[r2SCAN] Gd8InAl7O24 (P-1): theoretical density = 7.50 g/cm³, decomposition energy (negative if stable) = 29 meV atom⁻¹, cohesive energy of the solid = 6.65 eV atom⁻¹
[r2SCAN+rVV10] BeB2C2 (Pmmn): cell volume per atom = 7.8 Å^3/atom
[r2SCAN] NaNbO3 (R3c), (11-20) surface: surface energy γ = 1.12 J m-2
[r2SCAN] delafossite CuScO2 (R-3m): cell volume per atom = 12.8 Å^3/atom; vs lab value: volume 12.75 Å³/atom (diffraction)
[r2SCAN+U] (11-1) Cu2Mn(AsO4)2 surface (P-1): surface energy γ = 0.52 J m-2
[r2SCAN+rVV10] LiPbInO4 (P4322), (001) surface (remark: may be polar): surface energy γ = 1.22 J m-2
[r2SCAN] K2Cr2O7 (C2/c): theoretical density = 2.75 g/cm³, decomposition energy (negative if stable) = -34 meV atom⁻¹, cohesive energy of the solid = 4.63 eV atom⁻¹; vs lab value: K2Cr2O7 (P-1): cohesive energy 4777.4 kJ/mol (298 K); K2Cr2O7 (triclinic, P-1): density 2.69 g/cm³
[r2SCAN+rVV10] CaMnC (P4/nmm): ΔE_f = -0.12 eV atom⁻¹
[r2SCAN] Ca2CuGa (P21/m): net magnetization = 0.00 μB/atom
[r2SCAN] ZrCoSi3 (Cmmm): bulk modulus B_0 = 163 GPa
[HSEsol] TaZn8GaSi6Sb16 (I-4), no spin: theoretical density = 5.51 g/cm³
[r2SCAN] (10-10) Ti3NbIn2N2 surface (P3m1) (remark: on the first side of (10−10), next to Ti): activation barrier E_a for NH3(ads) dissociation calculated with the r2SCAN functional = 1.01 eV, E_TS for NH3 dissociation in r2SCAN = -0.003 eV